Calculated properties

According to PBE0@PBE, Al3 P1 Sb2 (#119) has a computed electronic band gap of 2.08 eV.
According to r2SCAN, HfNiSi (F-43m) has a formation energy from the elements of -0.85 eV per atom.
Experiment gives RbCl (Fm-3m) a bulk modulus of 15.9 GPa (single crystal, 298 K, from single-crystal elastic constants). According to PBE+D3(BJ), rock-salt RbCl has a K0 of 16 GPa.
At the PBEsol level, Au1 Li3 (#225) (remark: without LO-TO splitting) shows a highest Γ-point phonon frequency of 378 cm-1.
According to r²SCAN+rVV10, wurtzite AlN (+2% biaxial strain in the (0001) plane, other dimensions held) has a conduction-band effective mass of 0.30 m_e.
In the lab, BP (F-43m) shows a volume of 11.68 Å³/atom (diffraction). At the LDA level, c-BP shows an average volume per atom of 11.3 Å3/atom.
As measured, unstrained Pt (Fm-3m) has a plasma energy of 6.6 eV (300 K, infrared Drude fit). As measured, unstrained Pt (fcc, Fm-3m) has a plasma energy of 5.15 eV (optical). According to LDA, fcc Pt (+3% biaxial strain in the (001) plane, other dimensions held) has a density of states within about 0.2 eV of the Fermi energy of 1.937 states/eV per atom, a mean Fermi speed of 3.949 10⁵ m/s, a Drude ħω_p (rms average over x, y and z) of 8.354 eV, a Drude ħω_p (ab-plane component) of 8.339 eV, a bare c-axis plasma frequency ωp,c of 8.383 eV and a product of resistivity and electron mean free path, averaged over directions of 3.626 10⁻¹⁶ Ω m².
Experiment gives H1 Li1 (Fm-3m) a volume of 8.45 Å³/atom (diffraction). According to PET-OMAD-S (machine-learned potential), H1 Li1 (#225) has an average volume per atom of 7.8 Å3/atom.
Experimentally, C (P63/mmc) has a volume of 8.82 Å³/atom (diffraction). At the r²SCAN+rVV10 level, graphite (C) (P63/mmc) shows an average volume per atom of 8.7 Å3/atom.
At the r²SCAN+D3(BJ) level, La1 Pb3 (#221) (at 4 GPa) shows a density of states within about 0.2 eV of the Fermi energy of 0.606 states/eV per atom.
At the PET-OMat-S (machine-learned potential) level, BeTe (F-43m) shows an average volume per atom of 22.8 Å3/atom.
According to PBEsol on HSE06 bands + SOC, zinc-blende BeSe has an electron mobility (directional average, 300 K) of 547.6 cm²/(V s) and a hole mobility μh at 300 K (averaged over directions) of 273.9 cm²/(V s).